{"formula": "Cu2SiH2S4", "sg": "Fmm2", "xc": "HSEsol", "E_form [eV atom⁻¹]": -0.47}
{"formula": "cubic double perovskite Sr₂CrSbO₆", "xc": "r2SCAN+U", "E_form [eV atom⁻¹]": -2.61}
{"formula": "LiV₈O₁₆", "sg": "P1", "xc": "r2SCAN+U", "maximum magnetic moment on an individual atom [μ_B]": 1.31, "spontaneous magnetization [T]": 0.44, "energy change from FM to the most stable non-FM ordering [meV per magnetic atom]": 18}
{"formula": "TbCoO₃ (terbium cobaltite)", "sg": "Pnma", "xc": "r2SCAN+U", "shear modulus G [GPa]": 110, "E [GPa]": 282}
{"formula": "ZnCl2", "sg": "Pna21", "xc": "HSE06", "calculated electronic band gap [eV]": 5.64}
{"formula": "CoB₂O₃F₂", "sg": "Cm", "xc": "r2SCAN+U+rVV10", "atomic volume [Å^3/atom]": 9.7}
{"formula": "Pa2O5", "sg": "Pbam", "xc": "r2SCAN", "calculated direct gap E_g^dir [eV]": 3.00}
{"formula": "LiLa₂RhO₆", "sg": "P2₁/c", "xc": "a test of r2SCAN's magnetic order (no splitting calculated)", "mean AM spin splitting at the HSE06 level [eV]": 0.000}
{"formula": "PdCuPb", "sg": "Cmcm", "xc": "r2SCAN", "atomic volume [Å^3/atom]": 17.9}
{"formula": "LiCaBO3", "sg": "P-62m", "xc": "r2SCAN", "theoretical density [g/cm³]": 2.53, "energy relative to the most stable decomposition products [meV atom⁻¹]": 38, "E_coh [eV atom⁻¹]": 5.90}
{"formula": "MoIrSi", "sg": "Pnma", "xc": "r2SCAN", "atomic volume [Å^3/atom]": 14.2}
{"formula": "Ba₂Ge₂VO₇Cl", "sg": "P4bm", "xc": "r2SCAN+U", "theoretical density [g/cm³]": 4.84}
{"formula": "La2NiAlO6", "sg": "P21/c", "xc": "PBEsol+DMFT at 600 K, paramagnetic", "largest equal-time local moment along one axis in DMFT [μ_B]": 1.75, "largest long-lived local moment along one axis in paramagnetic DMFT [μ_B]": 1.6, "E_g (DMFT, paramagnetic) [eV]": 0.9}
{"formula": "ThNF", "sg": "P4/nmm", "xc": "HSE06", "calculated direct gap E_g^dir [eV]": 4.32, "experimental value": "ThNF (R-3m): band gap 3.0 eV (approximate experimental value)"}
{"formula": "K2TeBr4", "sg": "P4/mmm", "xc": "r2SCAN", "magnetic moment [μB/atom]": 0.00}
{"formula": "Y₇Te₈I₅", "sg": "Cm", "case": "gap: HSE06, wavelength: 589, thickness: 500", "xc": "r2SCAN+D4 with independent particles and HSE06's gap, where absorption reaches 1 per μm", "remark": "by direct transitions alone, 0.58 eV above the indirect gap", "absorption onset (α = 1 μm⁻¹) [eV]": 2.36}
{"formula": "EuTiF₆", "sg": "Fm3̄m", "xc": "r2SCAN", "atomic volume [Å^3/atom]": 19.2}
{"formula": "Mn₂FeSn₂", "sg": "C2/m", "xc": "r2SCAN", "atomic volume [Å^3/atom]": 18.1}
{"formula": "Zr₂CoAl₃", "sg": "R3̄m", "xc": "r2SCAN", "magnetic moment [μB/atom]": 0.00}
{"formula": "La2Ni6Zn9Al2", "sg": "R-3m", "xc": "r2SCAN", "E_form [eV atom⁻¹]": -0.26}
{"formula": "aragonite-type lead carbonate", "xc": "HSE06", "calculated electronic band gap [eV]": 4.63, "experimental value": "band gap 4.4 eV"}
{"formula": "Hg9O6Br2", "sg": "P1", "xc": "r2SCAN+D4", "theoretical density [g/cm³]": 10.23}
{"formula": "Pd₆PtHg₂Tl", "sg": "Cmmm", "xc": "r2SCAN", "E_form [eV atom⁻¹]": -0.17}
{"formula": "MgBe₂Al(PO₄)₃", "sg": "C2", "xc": "HSE06", "calculated direct gap E_g^dir [eV]": 7.39, "theoretical density [g/cm³]": 2.59}
{"formula": "Li₃Ge", "sg": "R3̄m", "xc": "PBE", "atomic volume [Å^3/atom]": 15.1}
{"formula": "Na₆Ni₃O₁₀", "sg": "C2/m", "xc": "HSE06", "Heyd–Scuseria–Ernzerhof (HSE06) energy gap E_g [eV]": 0.21}
{"formula": "KAl(SO₄)₂ (aluminum potassium sulfate)", "sg": "C2/m", "xc": "HSE06", "calculated electronic band gap [eV]": 7.77}
{"formula": "4H-cadmium(II) bromide", "xc": "r2SCAN+D4", "theoretical density [g/cm³]": 5.14, "energy relative to the most stable decomposition products [meV atom⁻¹]": -110, "experimental value": "CdBr2 (hexagonal): density 5.192 g/cm³"}
{"formula": "Mn₂TiO₆", "sg": "P4₂/mnm", "xc": "r2SCAN+U", "calculated electronic band gap [eV]": 0.91}
{"formula": "ZrAl₄C₄", "sg": "R3̄m", "xc": "r2SCAN", "magnetic moment [μB/atom]": 0.00}
{"formula": "IrBi2", "sg": "P21/c", "xc": "PET-OMAD", "temperature derivative of pressure at constant volume and 300 K from a machine-learned interatomic potential [MPa/K]": 2.89}
{"formula": "Mg₅Fe₆O₁₁", "sg": "C2", "xc": "r2SCAN+U", "theoretical density [g/cm³]": 4.84, "energy relative to the most stable decomposition products [meV atom⁻¹]": 20}